| formula | space group | theory | cell volume per atom [Å³/atom] | measured |
|---|---|---|---|---|
| CsBaFe4As4 | Cmmm | r²SCAN | 23 | - |
| Cu24Mo3OsSe32Ti4 | I-42m | r²SCAN | 22 | - |
| GeSe2Sr | Pmc21 | r2SCANh | 26 | - |
| PbRh3Se2Tl | R-3m | r2SCAN+rVV10 | 19 | - |
| BiScSr | I4/mmm | r2SCAN+rVV10 | 31 | - |
| 1T-platinum ditelluride | - | r2SCAN+D4 | 25 | volume 24.43 Å³/atom (diffraction) |
| ClSSr | Immm | r2SCAN+rVV10 | 27 | - |
| InNi2Zr | P63/mmc | r²SCAN | 16 | - |